First-principles data

optPBE-vdW predicts that a 2D sheet of nickel(IV) oxide (P63mc) (N = 3 layers) has a theoretical smallest direct gap of 1.203 eV.

PBEsol predicts that a (0 1 0)-oriented surface of Pb2Sn2SeTe3 (C2/m) (4.4 Å thin film) has a theoretical smallest direct gap of 0.845 eV.

As measured, CdI2 (4-layer polytype, P-3m1) has a smallest direct gap of 3.6 eV (film, 150 nm, 295 K, optical absorption). HSE06+D3 predicts that a 2D sheet of 16H polytype of cadmium(II) iodide (P63mc) (N = 2 layers) has a theoretical smallest direct gap of 3.591 eV.

HISS+SOC predicts that a (1 1 0)-oriented surface of NaLi2Sb (sodium lithium antimonide) (Fm-3m) (21.5 Å thin film) has a theoretical smallest direct gap of 1.440 eV.

HSE06 predicts that the (10-11) surface of Li2CaAg2P2 (R-3m) (3.6 Å film) has a theoretical smallest direct gap of 0.529 eV.

PBEsol+D3(BJ) gives a (1 0 0)-oriented surface of AgCuAl2Te4 (silver copper aluminum telluride) (I-42m) (9.1 Å thin film) a theoretical smallest direct gap of 0.725 eV.

N12-SX gives the (010) surface of InAlTe3 (Cc) (6.4 Å film) a theoretical smallest direct gap of 1.881 eV.

HSE06 gives Ga2Al2NP3 (Cm) a theoretical smallest direct gap of 1.182 eV.

HSE06+D3 predicts that a sheet of La2GeI2 (R-3m) (1 layer) has a theoretical smallest direct gap of 0.842 eV and a reciprocal of the direction-averaged inverse hole effective mass of 0.595 m_0.

LDA gives a (0 0 1)-oriented surface of SrPb2F6 (strontium lead fluoride) (Immm) (12.4 Å thin film) a theoretical smallest direct gap of 4.593 eV.

r2SCAN+rVV10 gives BaScAuS3 (barium scandium gold sulfide) (P21/m) a theoretical smallest direct gap of 0.424 eV.

When bulk CuSbS2 (Pnma) is measured, the smallest direct gap is 1.6 eV (300 K, optical absorption). SOGGA gives the (110) surface of CuSbS2 (C2/c) (9.8 Å film) a theoretical smallest direct gap of 0.333 eV.